(CNS3Br)(AsF6) (P-1): theory against experiment

Volume: calculated: r2SCAN+rVV10 16.67 Å³/atom | experiment: 17.51 Å³/atom (198 K, diffraction)